crystal  symmetry  case  lab value  theory  remark  result
Co$_2$MnTi  Fm$\bar{3}$m, no. 225  -  -  LDA  -  formation enthalpy -0.22 eV per atom
NiFe  R-3m  -  Fe0.5Ni0.5 (alloy, Fm-3m): saturation moment per atom 1.69 μB (experimental value quoted from Swartzendruber et al.)  PBEsol  -  magnetization M 1.60 μ_B/atom
Ba2NdIn  Fm-3m  -  -  PBE  -  density of states within about 0.2 eV of the Fermi energy 5.096 states/eV per atom; mean magnitude of the group velocity on the Fermi surface 0.686 10⁵ m/s; spin polarization near the Fermi level 82.66 %; maximum local spin moment 3.479 μB
AsFeMn  P$\bar{6}$2m, no. 189  +1.5% biaxial (10$\bar{1}$0) strain at constant perpendicular cell length  -  PBE  doubtful  density of states within about 0.2 eV of the Fermi energy 0.445 states/eV per atom; spin polarization near the Fermi level -10.91 %; strain energy E$_s$ 6.185 meV per atom